Calculated properties

Q: What does DFT (r2SCAN) give for hexagonal CsBS₂ (P-6m2, No. 187)?
A: The net moment is 0.0 μB per atom.

Task: estimate the DFT (PBE) result for tetragonal Cu₂TlS₂ (I4/mmm, No. 139).
Answer: calculated band gap 0.0 eV

Q: What does DFT (r2SCAN) give for double perovskite Ba2MgWO6 (Fm-3m)?
A: The volume is 13 Å³ per atom.
As measured, it has a volume of 13.32 Å³/atom (diffraction).

Q: What does DFT (r2SCAN) give for the (103) surface of tetragonal Al₂CdTe₄ (I-42m, No. 121)?
A: The semilocal ionisation energy is 5.80 eV and the semilocal electron affinity is 3.97 eV.